DFT results

- Ga2S2Te in I41md, Re substituting for Ga, 1 in 16: HSE06 unit-cell parameter a 7.189 Å, c 10.30 Å, mean dopant–neighbour distance over the 4 closest atoms 2.349 Å, ΔV_atom/V_atom 0.926 %
- Pb2Sn2SeS3 in Cmmm: r2SCAN unit-cell parameter a 8.401 Å, b-axis lattice constant 11.91 Å, c 4.204 Å, ρ_calc 6.529 g/cm³, average distance from each atom to its closest neighbor 2.954 Å, average distance from S to its 6 nearest neighbors 2.961 Å
- Ta5Ru in P4/mmm: r2SCAN unit-cell parameter a 3.222 Å, c 9.923 Å
- Al3Dy, thin (111)-oriented layer, with a thickness of about 7 Å: PBEsol unit-cell parameter a 5.942 Å, average distance from each atom to its closest neighbor 2.866 Å, separation of the outermost nuclei along the surface normal 5.048 Å
- MoW6 in Fmmm, Ta-on-Mo substitution, x_Ta = 25%: r2SCAN unit-cell parameter a 3.171 Å, b-axis lattice constant 4.482 Å, c 31.40 Å, mean dopant–neighbour distance over the 8 closest atoms 2.757 Å, ΔV_atom/V_atom 0.380 %
- beta-ditantalum nitride, O-on-N substitution (site 2 of 2), sublattice concentration 1/9: r2SCAN unit-cell parameter a 5.287 Å, c 4.949 Å, mean dopant–neighbour distance over the 6 closest atoms 2.198 Å, ΔV_atom/V_atom 0.227 %
- Co2Sc3Zn3 in P31m: r2SCAN unit-cell parameter a 6.697 Å, c 3.336 Å
- CoGaSc2 in P4/mmm, Al-on-Co substitution, sublattice concentration 1/8: r2SCAN unit-cell parameter a 3.261 Å, c 6.584 Å, mean dopant–neighbour distance over the 8 closest atoms 2.852 Å, ΔV_atom/V_atom 1.412 %
- CaPdZn11 in P-1: r2SCAN unit-cell parameter a 5.087 Å, b-axis lattice constant 6.698 Å, c 6.824 Å
- Lu2Te3 in R-3: r2SCAN unit-cell parameter a 7.436 Å, c 21.26 Å
- TiMo4 in R-3m, Sc substituting for Ti, 1 in 7: r2SCAN unit-cell parameter a 4.448 Å, c 13.76 Å, mean dopant–neighbour distance over the 14 closest atoms 2.934 Å, ΔV_atom/V_atom 0.636 %
- PdPt7 in Fm-3m: r2SCAN unit-cell parameter a 7.867 Å
- CoNi2Si5V in Imm2: r2SCAN unit-cell parameter a 3.788 Å, b-axis lattice constant 3.796 Å, c 16.20 Å, ρ_calc 5.241 g/cm³, average distance from each atom to its closest neighbor 2.308 Å, smallest interatomic separation 2.295 Å
- PbSi3 in P-4m2, Ga-on-Pb substitution, sublattice concentration 1/8: r2SCAN unit-cell parameter a 4.038 Å, c 5.849 Å, mean dopant–neighbour distance over the 4 closest atoms 2.411 Å, ΔV_atom/V_atom -1.935 %
- chromium aluminum carbide (Cr2AlC) in R-3m: r2SCAN unit-cell parameter a 2.836 Å, c 19.24 Å, ρ_calc 5.314 g/cm³, average distance from each atom to its closest neighbor 2.138 Å, smallest interatomic separation 1.950 Å [expt.: Cr2AlC (P63/mmc): density = 5.24 g/cm³ (theoretical (X-ray) density)]
- Mn2CoSn in F-43m: PBEsol (remark: doubtful) unit-cell parameter a 5.918 Å, ρ_calc 9.216 g/cm³, average distance from each atom to its closest neighbor 2.562 Å, smallest interatomic separation 2.562 Å [expt.: a = 6.059 Å (polycrystal, powder XRD)]
- BrClZr in R3m: r²SCAN+D3(BJ) unit-cell parameter a 3.465 Å, c 20.00 Å, ρ_calc 4.949 g/cm³, average distance from each atom to its closest neighbor 2.652 Å, mean spacing of neighbouring layers 6.665 Å
- AlMn4W in F-43m, Re-on-Mn substitution, sublattice concentration 1/16: PBEsol unit-cell parameter a 6.621 Å, mean dopant–neighbour distance over the 6 closest atoms 2.407 Å, ΔV_atom/V_atom 2.267 %
- CdGa4P4S in Cm, Ge-on-Ga substitution (site 2 of 4), sublattice concentration 1/12: r2SCAN unit-cell parameter a 6.763 Å, b-axis lattice constant 3.906 Å, c 16.27 Å, mean dopant–neighbour distance over the 4 closest atoms 2.408 Å, ΔV_atom/V_atom 0.781 %
- Lu2NbO8Ta in P2: HSE06 unit-cell parameter a 5.058 Å, b-axis lattice constant 5.428 Å, c 5.234 Å
- CdPb5Se6 in C2/m: r2SCAN unit-cell parameter a 7.485 Å, b-axis lattice constant 12.91 Å, c 7.492 Å, ρ_calc 7.900 g/cm³, average distance from each atom to its closest neighbor 2.958 Å, lattice angle β of the conventional cell 109.6 degrees
- AsW in Pnma: r2SCAN unit-cell parameter a 6.126 Å, b-axis lattice constant 3.398 Å, c 6.291 Å, ρ_calc 13.12 g/cm³, average distance from each atom to its closest neighbor 2.555 Å, average distance from W to its 8 nearest neighbors 2.662 Å
- 2H-silver, Nb at a substitutional site, sublattice concentration 1/36: r2SCAN unit-cell parameter a 2.905 Å, c 4.752 Å, mean dopant–neighbour distance over the 12 closest atoms 2.899 Å, ΔV_atom/V_atom 0.087 %
- manganese monoboride (MnB) in Cmcm, C-on-B substitution, x_C = 8.33%: PBEsol unit-cell parameter a 2.925 Å, b-axis lattice constant 7.489 Å, c 2.922 Å, mean dopant–neighbour distance over the 2 closest atoms 1.759 Å, ΔV_atom/V_atom -0.638 %
- P4Pd4Zr3 in Immm, Te-on-P substitution (8-fold site), sublattice concentration 1/12: r2SCAN unit-cell parameter a 3.657 Å, b-axis lattice constant 7.585 Å, c 13.03 Å, mean dopant–neighbour distance over the 2 closest atoms 2.614 Å, ΔV_atom/V_atom 2.606 %
- MoNbS2Se2 in Imm2, I-on-S substitution (next to 3 Nb), x_I = 12.5%: r²SCAN+rVV10 unit-cell parameter a 3.340 Å, b-axis lattice constant 25.99 Å, c 5.774 Å, mean dopant–neighbour distance over the 3 closest atoms 2.837 Å, ΔV_atom/V_atom 3.354 %
- GaMg3 in R-3m, Ge-on-Ga substitution (site 1 of 2), sublattice concentration 1/8: r2SCAN unit-cell parameter a 6.097 Å, c 29.81 Å, mean dopant–neighbour distance over the 12 closest atoms 3.039 Å, ΔV_atom/V_atom -0.228 %
- Mo3Si4C7 in R3m: r2SCAN unit-cell parameter a 3.104 Å, c 57.21 Å
- CrNi6Sb in P4/mmm: r2SCAN unit-cell parameter a 3.622 Å, c 7.179 Å
- titanium disulfide (TiS2) in P63mc: HSE06+D3 unit-cell parameter a 3.389 Å, c 11.87 Å, ρ_calc 3.150 g/cm³, average distance from each atom to its closest neighbor 2.405 Å, mean spacing of neighbouring layers 5.937 Å [expt.: TiS2 (hexagonal, P-3m1): density = 3.22 g/cm³]
- LaPt2Y in Amm2, Zr-on-La substitution, sublattice concentration 1/6: r2SCAN unit-cell parameter a 4.511 Å, b-axis lattice constant 3.828 Å, c 10.72 Å, mean dopant–neighbour distance over the 7 closest atoms 2.886 Å, ΔV_atom/V_atom -2.262 %
- roquesite (copper indium sulfide), Tl-on-In substitution, x_Tl = 25%: r2SCAN unit-cell parameter a 5.550 Å, c 11.17 Å, mean dopant–neighbour distance over the 4 closest atoms 2.580 Å, ΔV_atom/V_atom 1.353 %